Computed values

Formula	Space group	Case	Functional	Remark	Result	observed
Mg2PbS3	P-3m1	-	r²SCAN+D3(BJ)	-	volume 20.0 Å³ per atom	-
Cu3AlNi2	P3m1	-	DFT (r2SCAN)	-	density 8.001 g/cm³; mean distance to the nearest neighbour 2.481 Å; lattice constant a 2.578 Å; lattice constant c 12.08 Å; mean distance from the Cu site to its 12 nearest neighbours 2.556 Å	-
CaZnAl	F-43m	-	DFT (PBEsol)	-	density 3.171 g/cm³; mean distance to the nearest neighbour 2.824 Å; lattice constant a 6.522 Å; mean distance from the Al site to its 4 nearest neighbours 2.824 Å	-
Na2Cu2ZrSe4	C2/m	constrained to the Na2Cu2ZrS4 lattice	DFT (r2SCAN)	-	mean distance to the nearest neighbour 2.509 Å; mean distance from the Se site to its first shell of neighbours 2.624 Å	-
BeCdGeO4	I-4	-	DFT (PBEsol)	-	electron effective mass 0.31 electron masses	-
TiCrRu5Ir	Amm2	-	TM	-	density of states within about 0.2 eV of the Fermi level 1.042 states/eV per atom	-
corundum-type Mn2O3	R-3c	-	DFT (PBEsol)	doubtful	lowest optical phonon at the zone centre (negative if imaginary) 250.8 cm⁻¹	-
CaSe2	C2/c	-	OFR2	-	computed band gap 0.47 eV	-
Ga2S2Se	I4_1md	-	GW (G0W0@PBE)	-	computed band gap 3.71 eV	-
HfPb2GeO8	Pmmm	-	PET-MAD-S 1.6 (machine-learned potential)	-	shear modulus (Hill average) 76.29 GPa; Young's modulus (Hill average) 200.8 GPa; Poisson's ratio (Hill average) 0.316; longitudinal speed of sound in a polycrystal 5.690 km/s; transverse speed of sound in a polycrystal 2.949 km/s; elastic Debye temperature 423.3 K	-
ZnPbP2	I-42d	+3% biaxial strain in the (001) plane, other dimensions held	DFT-LDA	-	lowest optical phonon at the zone centre (negative if imaginary) 68.57 cm⁻¹	-
SO2	Aea2	under 1 GPa	DFT-LDA	without LO-TO splitting	highest zone-center phonon 1223 cm⁻¹	SO2 (Aea2) at ambient pressure: highest zone-centre phonon 1322 cm⁻¹ (infrared absorption)
Zr5MoN6	P-3m1	-	hybrid DFT (HSE06)	-	computed band gap 0.00 eV	-
LiBaAgVSe4	I-4	-	DFT (r2SCAN)	-	density 4.901 g/cm³; mean distance to the nearest neighbour 2.555 Å; lattice constant a 7.056 Å; lattice constant c 8.424 Å; mean distance from the Li site to its 4 nearest neighbours 2.634 Å	-
AgZr6Sn	P-6m2	-	DFT-LDA	-	density of states within about 0.2 eV of the Fermi level 1.033 states/eV per atom	-
Ga2Sc2AlN5	R3m	under 6 GPa	evGW0@r²SCAN	-	computed smallest direct gap 2.754 eV	-